Simulation summary

| compound | symmetry | case | theory | remark | result | measured |
|---|---|---|---|---|---|---|
| InGa2P3 | #20 | - | DFT-PBEsol | - | theoretical density 4.422 g/cm³; average nearest-neighbor distance 2.388 angstrom; a-axis lattice constant 5.595 angstrom; lattice constant b 16.71 angstrom; unit cell dimension c 5.580 angstrom; average of the 4 shortest interatomic distances from the P site 2.419 angstrom | - |
| rubidium hexafluoroplatinate(IV) | #164 | - | DFT-PBE | - | theoretical density 4.971 g/cm³; average nearest-neighbor distance 2.213 angstrom; a-axis lattice constant 6.092 angstrom; unit cell dimension c 4.989 angstrom; average of the 12 shortest interatomic distances from the Rb site 3.091 angstrom | a = 5.96, c = 4.83 Å (trigonal) |
| sphalerite (zinc sulphide) | - | -0.8% strain applied along the [001] axis | DFT-PBE | - | theoretical density 4.018 g/cm³; average nearest-neighbor distance 2.356 angstrom; shortest S nearest-neighbour distance 2.356 angstrom; maximum first-shell bond length around sulfur 2.356 angstrom; mean lateral strain ε_lat 0.288 % | unstrained ZnS (sphalerite, F-43m): density = 4.09 g/cm³ |
| Al4NPSb2 | #160 | - | DFT-PBEsol | - | theoretical density 3.799 g/cm³; average nearest-neighbor distance 2.307 angstrom; a-axis lattice constant 3.897 angstrom; unit cell dimension c 39.52 angstrom; average distance from the Al site to its first coordination shell 2.398 angstrom | - |
| cobalt aluminate | #227 | +1.2% equibiaxial strain in (001) | DFT-PBEsol | - | theoretical density 4.403 g/cm³; average nearest-neighbor distance 1.914 angstrom; shortest O nearest-neighbour distance 1.908 angstrom; maximum first-shell bond length around oxygen 1.952 angstrom; out-of-plane strain normal to (001) -1.356 % | unstrained CoAl2O4 (Fd-3m): density = 4370 kg/m³ (291 K) |
| MoTiV2O8 | #8 | - | DFT-PBEsol | - | theoretical density 4.406 g/cm³; average nearest-neighbor distance 1.845 angstrom; a-axis lattice constant 12.20 angstrom; lattice constant b 3.779 angstrom; unit cell dimension c 6.405 angstrom; interaxial angle β in the conventional cell 107.4 degrees | - |
| In4SbAs2P | #111 | - | DFT-PBEsol | - | theoretical density 5.460 g/cm³; average nearest-neighbor distance 2.623 angstrom; a-axis lattice constant 6.148 angstrom; unit cell dimension c 6.131 angstrom; average of the 4 shortest interatomic distances from the In site 2.661 angstrom | - |
| rhodochrosite (MnCO3) | R-3c | - | DFT-r2SCAN | not the ground state | theoretical density 3.723 g/cm³; average nearest-neighbor distance 1.471 angstrom; a-axis lattice constant 4.780 angstrom; unit cell dimension c 15.54 angstrom; average of the 6 shortest interatomic distances from the Mn site 2.188 angstrom | density = 3.7 g/cm³ (rhodochrosite, at STP), a = 4.768, c = 15.635 Å (rhodochrosite, single crystal, X-ray diffraction) |
| hcp copper | - | - | DFT-r2SCAN | - | theoretical density 9.174 g/cm³; average nearest-neighbor distance 2.532 angstrom; a-axis lattice constant 2.532 angstrom; unit cell dimension c 4.144 angstrom; average of the 12 shortest interatomic distances from the Cu site 2.534 angstrom | Cu (Fm-3m): density = 8900 kg/m³, or 8.9 g/cm³ (300 K) |
| Mn3HgS3Se | #6 | - | DFT-PBEsol | - | theoretical density 4.885 g/cm³; average nearest-neighbor distance 2.433 angstrom; a-axis lattice constant 6.550 angstrom; lattice constant b 4.033 angstrom; unit cell dimension c 6.957 angstrom; interaxial angle β in the conventional cell 90.12 degrees | - |
| double perovskite Ba2ZnMoO6 | - | - | DFT-PBE | - | theoretical density 6.386 g/cm³; average nearest-neighbor distance 2.156 angstrom; a-axis lattice constant 8.210 angstrom; average of the 6 shortest interatomic distances from the Mo site 1.942 angstrom | a = 8.103 Å |
| half-Heusler ZrPdSn | - | - | DFT-PBEsol | - | theoretical density 8.363 g/cm³; average nearest-neighbor distance 2.732 angstrom; a-axis lattice constant 6.310 angstrom; average of the 4 shortest interatomic distances from the Zr site 2.732 angstrom | density = 8.32 g/cm³ (AgAsMg type, powder, X-ray density), a = 6.321 Å (AgAsMg type, powder) |
| anatase-type tin dioxide | - | - | DFT-PBE | - | theoretical density 5.863 g/cm³; a-axis lattice constant 4.056 angstrom; average of the 6 shortest interatomic distances from the Sn site 2.092 angstrom | SnO2 (tetragonal, P42/mnm): density = 6950 kg/m³, or 6.95 g/cm³ (293 K) |
| Sr2ZnMoO6 | #225 | -1% equibiaxial strain in (110) | DFT-PBE | - | theoretical density 5.639 g/cm³; average nearest-neighbor distance 2.110 angstrom; shortest O nearest-neighbour distance 1.914 angstrom; maximum first-shell bond length around oxygen 2.085 angstrom; out-of-plane strain normal to (110) 0.845 % | - |
| aluminum tantalate | #36 | - | DFT-PBE | - | theoretical density 6.142 g/cm³; average nearest-neighbor distance 1.851 angstrom; a-axis lattice constant 3.635 angstrom; lattice constant b 16.12 angstrom; unit cell dimension c 5.018 angstrom; average of the 9 shortest interatomic distances from the Al site 2.430 angstrom | AlTaO4 (alumotantite, Pbcn): density = 7.47 g/cm³ |
| MoZr2TiSi8 | #38 | - | DFT-r2SCAN | - | theoretical density 4.954 g/cm³; average nearest-neighbor distance 2.525 angstrom; a-axis lattice constant 7.215 angstrom; lattice constant b 3.597 angstrom; unit cell dimension c 14.23 angstrom; average of the 10 shortest interatomic distances from the Mo site 2.676 angstrom | - |
| Al4P3As | #121 | - | DFT-r2SCAN | - | theoretical density 2.720 g/cm³; average nearest-neighbor distance 2.380 angstrom; a-axis lattice constant 5.522 angstrom; unit cell dimension c 11.04 angstrom; average of the 4 shortest interatomic distances from the Al site 2.391 angstrom | - |
| TiGaP | #189 | - | DFT-PBEsol | - | theoretical density 5.495 g/cm³; average nearest-neighbor distance 2.517 angstrom; a-axis lattice constant 6.659 angstrom; unit cell dimension c 3.507 angstrom; average of the 10 shortest interatomic distances from the Ti site 2.726 angstrom | - |
| Sn4C3Ge | #156 | - | rev-vdW-DF2 | - | theoretical density 6.369 g/cm³; average nearest-neighbor distance 2.259 angstrom; a-axis lattice constant 3.715 angstrom; unit cell dimension c 12.73 angstrom; average distance from the Sn site to its first coordination shell 2.241 angstrom | - |
| Nb2CS | #26 | 4.5 GPa | DFT-r2SCAN | - | theoretical density 6.503 g/cm³; average nearest-neighbor distance 2.138 angstrom; average of the 4 shortest interatomic distances from the S site 2.497 angstrom | - |
| LiCu7O4 | C2/m | - | DFT-PBEsol | - | theoretical density 5.735 g/cm³; average nearest-neighbor distance 1.821 angstrom; a-axis lattice constant 5.959 angstrom; lattice constant b 5.968 angstrom; unit cell dimension c 8.401 angstrom; interaxial angle β in the conventional cell 91.31 degrees | - |
| RbNb4O5F | #123 | - | DFT-r2SCAN | - | theoretical density 6.259 g/cm³; average nearest-neighbor distance 2.178 angstrom; a-axis lattice constant 4.168 angstrom; unit cell dimension c 8.491 angstrom; average of the 12 shortest interatomic distances from the Rb site 2.979 angstrom | - |
| TaNb4P5 | #187 | - | DFT-r2SCAN | - | theoretical density 7.365 g/cm³; average nearest-neighbor distance 2.540 angstrom; a-axis lattice constant 3.330 angstrom; unit cell dimension c 16.60 angstrom; average of the 6 shortest interatomic distances from the P site 2.541 angstrom | - |
| Sn3Al | P4/mmm | - | DFT-PBE | doubtful: the cell's symmetry or starting geometry may have kept it from a lower structure | theoretical density 6.304 g/cm³; average nearest-neighbor distance 3.147 angstrom; a-axis lattice constant 3.514 angstrom; unit cell dimension c 8.171 angstrom; average of the 12 shortest interatomic distances from the Sn site 3.353 angstrom | - |